First-principles data

Calculations on trigonal SrLaZn₂Sb₂ in #164 with PET-MAD-S 1.6 (machine-learned potential) yield a volume of 27.4 Å³ per atom.
With DFT-r2SCAN, we obtain for Ti2AgCu in P4mm a volume of 15.5 Å³ per atom.
With PET-OMAD-S (machine-learned potential), we obtain for hexagonal HfTiB₄ in #191 a bulk elastic modulus of 225 GPa.
With PET-MAD-S 1.6 (machine-learned potential), we obtain for LiInSSe in I212121 a volume of 24.5 Å³ per atom.
Calculations on hexagonal Ca₃ZnAl₃Cd₂ in #189 with TM (remark: doubtful: it includes the strain energy of another functional's geometry) yield a ΔHf of -0.21 eV/atom.
With DFT (LDA), we obtain for orthorhombic GaAl₂P₃ in #44 a calculated band gap of 1.52 eV.
Calculations on trigonal Cu₂ZrP₂ in #164 (+4.5% uniaxial deformation along [0001]) with PET-OMat-S (machine-learned potential) yield a lowest optical phonon frequency at Γ (imaginary shown as negative) of 104.8 cm-1.
Calculations on ZnCd4S2Se3 in R3m (+2% biaxial strain in the (0001) plane, other dimensions held) with Stillinger-Weber (force field) yield a strain energy Es of 9.294 meV/atom and a mean in-plane stress (negative in compression) of 2.834 GPa.
Calculations on trigonal KMgBiCl₆ in #149 with r²SCAN+D3(BJ)-ATM yield a lowest optical phonon frequency at Γ (imaginary shown as negative) of 26.26 cm-1, an average high-frequency dielectric constant of 2.950, a directionally averaged long-wavelength refractive index of 1.718 and an optical anisotropy Δn (ne − no) of -0.127.
Calculations on cubic Y₃ScO in #221 with DFT-r2SCAN yield a density of 4.695 g/cm^3, an avg. NN distance rNN of 2.640 Å, a unit-cell edge length a of 4.875 Å and an average distance from the Sc site to its 12 nearest neighbors of 3.447 Å.
With DFT-PBEsol, we obtain for Ca4BiTe2Br in I4/mmm a bulk elastic modulus of 36 GPa.
Calculations on hexagonal GaN (+1% (10-10) biaxial strain) with PET-OMat-S (machine-learned potential) yield a volume of 11.9 Å³ per atom. Measurements on unstrained GaN (P63mc) find a volume of 11.52 Å³/atom (diffraction).
With TM, we obtain for rhombohedral SrLaSbS in #160 a volume of 31.0 Å³ per atom.
Calculations on InAl5As6 in C222 with DFT-PBEsol (remark: doubtful) yield an effective mass of electrons of 0.32 m0.
With DFT-r2SCAN, we obtain for In5GaTe4 in C2/m a density of states within about 0.4 eV of the Fermi energy of 0.305 states/eV per atom, a maximum phonon frequency at Γ (simulation cell) of 121.1 cm-1 and a formation energy referenced to the R-3m phases of In₃Te₂ and Ga₃Te₂ of 4.661 meV/atom.
With rSCAN, we obtain for tetragonal Sr₂BaBN₃ in #123 a volume of 19.1 Å³ per atom.
Calculations on vacancy-ordered double perovskite Rb₂SnCl₆ (+1% uniaxial deformation along [001]) with DFT-r2SCAN (remark: without LO-TO splitting) yield a highest-frequency Γ mode without LO–TO splitting of 308 cm-1. Measurements on unstrained Rb2SnCl6 (Fm-3m) find a highest zone-centre phonon of 318.2 cm⁻¹ (single crystal, 295 K, Raman).
With CHGNet 0.3.0 (machine-learned potential), we obtain for tetragonal Ti₃MoCuNi in #139 (remark: without LO-TO splitting) a highest-frequency Γ mode without LO–TO splitting of 221 cm-1.
With DFT-PBEsol, we obtain for rhombohedral Al₃B₂P₃N₂ in #160 a density of states within about 0.2 eV of the Fermi energy of 0.176 states/eV per atom.
With r²SCAN+rVV10, we obtain for Sn2Ge2SSe3 in Pm (+3% biaxial strain in the (001) plane, other dimensions held) a calculated Eg (direct) of 1.304 eV.
With MACE-MPA-0 (machine-learned potential), we obtain for tetragonal TaPd₂Pt in #123 (remark: without LO-TO splitting) a highest-frequency Γ mode without LO–TO splitting of 208 cm-1.
With DFT-HSE06, we obtain for MnIr7 in Fm-3m (remark: not the ground state; doubtful) a bulk elastic modulus of 339 GPa.
Calculations on BaRhAs2 in R-3m with DFT-r2SCAN yield a unit-cell edge length a of 4.234 Å, a c-axis lattice parameter of 17.59 Å, a density of 7.114 g/cm^3 and an avg. NN distance rNN of 2.739 Å.
Calculations on monoclinic Ag₂SiS₃ in #14 with DFT-r2SCAN (remark: without LO-TO splitting) yield a highest-frequency Γ mode without LO–TO splitting of 592 cm-1.
Calculations on tetragonal NaTbO₂ in #141 with DFT-PBEsol yield a unit-cell edge length a of 4.609 Å, a c-axis lattice parameter of 10.27 Å, a density of 6.513 g/cm^3 and an avg. NN distance rNN of 2.292 Å. In the lab, NaTbO2 (I41/amd) shows a = 4.631, c = 10.374 Å (α-LiFeO2 type).
Calculations on tetragonal Ga₃Al₂Sb₅ in #119 with PET-OMat-S (machine-learned potential) yield a directionally averaged lattice thermal conductivity κL at 300 K of 24.71 W m-1 K-1, a phonon thermal conductivity perpendicular to the c-axis at 300 K of 27.73 W m-1 K-1 and a lattice thermal conductivity (κxx + κyy + κzz)/3 at 300 K with one isotope per element of 25.08 W m-1 K-1.
Calculations on triclinic TiTeSe₂S₂ in #2 (+1.2% (100) biaxial strain) with rVV10 yield a volume of 24.7 Å³ per atom.
With DFT-HSE06, we obtain for rhombohedral Ir₄P₄Te₃S in #146 (+1.5% (0001) biaxial strain) a calculated Eg (direct) of 2.177 eV, a strain energy Es of 7.606 meV/atom and a mean in-plane stress (negative in compression) of 4.513 GPa.
With HISS, we obtain for tetragonal TiRh₂Ga in #139 a density of states within about 0.2 eV of the Fermi energy of 0.206 states/eV per atom and an average electron speed at the Fermi level of 8.025 10⁵ m/s.
With DFT-r2SCAN, we obtain for hexagonal TeO₃ in #182 a density of 6.686 g/cm^3, an avg. NN distance rNN of 1.925 Å, a unit-cell edge length a of 4.761 Å, a c-axis lattice parameter of 4.444 Å and a minimum Te–neighbor distance d_min of 1.925 Å. Experimentally, TeO3 (α) has a density of 5.07 g/cm³.
With PBE0, we obtain for orthorhombic Li₂MgBr₄ in #65 a calculated band gap of 6.54 eV.
With AM05+U, we obtain for rhombohedral Cd₃ZnSTe₃ in #160 a directionally averaged hole effective mass (harmonic mean) of 0.148 m0.